Simulation summary

r²SCAN gives MoPd (space group Pmma) (+1.5% biaxial strain in the (100) plane) a lattice constant a of 4.418 Å, a lattice constant b of 2.759 Å, a lattice constant c of 5.031 Å, a density of 10.96 g/cm³, a mean distance to the nearest neighbour of 2.725 Å and a shortest distance from Pd to its first shell of neighbours of 2.732 Å.

r²SCAN gives ditungsten boride (space group I4/mcm, tetragonal) (at a pressure of 3 GPa) a lattice constant a of 5.544 Å, a lattice constant c of 4.748 Å, a density of 17.23 g/cm³, a mean distance to the nearest neighbour of 2.375 Å, a shortest distance from W to its first shell of neighbours of 2.376 Å and a longest distance from W to its first shell of neighbours of 3.030 Å. In experiments on W2B (I4/mcm) at ambient pressure, a = 5.564, c = 4.74 Å (tabulated value quoted from Samsonov et al.) and the density is 17.09 g/cm³.

HSE06 gives KAlSe2 (space group I-42d) a lattice constant a of 7.191 Å, a lattice constant c of 8.993 Å, a density of 3.200 g/cm³, a mean distance to the nearest neighbour of 2.612 Å, a shortest distance from K to its first shell of neighbours of 3.266 Å and a longest distance from K to its first shell of neighbours of 3.266 Å.

r²SCAN predicts that VNi5Cu2 (space group I4/mmm, tetragonal) ((001) biaxial strain, ε = -1.2%) has a lattice constant a of 3.514 Å, a lattice constant c of 14.02 Å, a density of 9.045 g/cm³, a mean distance to the nearest neighbour of 2.462 Å, a shortest distance from Ni to its first shell of neighbours of 2.454 Å and a longest distance from Ni to its first shell of neighbours of 2.527 Å.

r²SCAN predicts that Zr3NbTi2Ge4 (space group Amm2, orthorhombic) has a lattice constant a of 3.729 Å, a lattice constant b of 9.831 Å, a lattice constant c of 9.764 Å, a density of 6.985 g/cm³, a mean distance to the nearest neighbour of 2.645 Å and a shortest distance from Nb to its first shell of neighbours of 2.651 Å.

r²SCAN gives rock-salt tin monosulfide (space group Fm-3m, cubic) (at a pressure of 4.5 GPa) a lattice constant a of 5.683 Å, a density of 5.457 g/cm³, a mean distance to the nearest neighbour of 2.841 Å, a shortest distance from S to its first shell of neighbours of 2.841 Å, a longest distance from S to its first shell of neighbours of 2.841 Å and a change in volume of -6.481 %. As measured, SnS (Fm-3m) at ambient pressure has a = 5.8 Å (diffraction). As measured, SnS (orthorhombic, Pnma) at ambient pressure has a density of 5.08 g/cm³.

r²SCAN predicts that MgCd3Ta2Pd18 (space group I4mm, tetragonal) has a lattice constant a of 5.578 Å, a lattice constant c of 24.02 Å, a density of 11.72 g/cm³ and a mean distance to the nearest neighbour of 2.754 Å.

r²SCAN gives Sn3Zn2Te5 (space group R-3m) a lattice constant a of 4.307 Å, a lattice constant c of 53.21 Å, a density of 6.554 g/cm³, a mean distance to the nearest neighbour of 3.037 Å, a shortest distance from Te to its first shell of neighbours of 2.937 Å and a longest distance from Te to its first shell of neighbours of 3.144 Å.

PBEsol predicts that Ti5VAlC3 (space group R3m, rhombohedral) has a lattice constant a of 3.004 Å, a lattice constant c of 48.43 Å, a density of 4.651 g/cm³, a mean distance to the nearest neighbour of 2.232 Å, a shortest distance from Ti to its first shell of neighbours of 2.046 Å and a longest distance from Ti to its first shell of neighbours of 2.167 Å.

r²SCAN gives Mn2Pt10AsP (space group I4/mmm, tetragonal) (FM ordering) a lattice constant a of 5.566 Å, a lattice constant c of 13.99 Å, a density of 16.61 g/cm³ and a mean distance to the nearest neighbour of 2.553 Å.

r2SCAN+D3(BJ) predicts that PdHF6 (space group C2/m, monoclinic) ((001) biaxial strain, ε = +0.75%) has a lattice constant a of 4.984 Å, a lattice constant b of 8.255 Å, a lattice constant c of 5.128 Å, a density of 3.942 g/cm³, a mean distance to the nearest neighbour of 1.596 Å and a shortest distance from Pd to its first shell of neighbours of 1.866 Å.

PBEsol gives vanadium monoselenide (space group Cmcm, orthorhombic) a lattice constant a of 3.786 Å, a lattice constant b of 5.969 Å, a lattice constant c of 5.947 Å, a density of 6.421 g/cm³, a mean distance to the nearest neighbour of 2.556 Å and a shortest distance from V to its first shell of neighbours of 2.556 Å.